| compound | symmetry | measured | theory | V/N [Å^3/atom] |
|---|---|---|---|---|
| Ga-III | I4/mmm | Ga (Cmcm): volume = 18.68 Å³/atom (257 K, diffraction) | r²SCAN | 17.9 |
| orthorhombic GaTeBr | Pnnm, No. 58 | - | r2SCAN+rVV10 | 30.8 |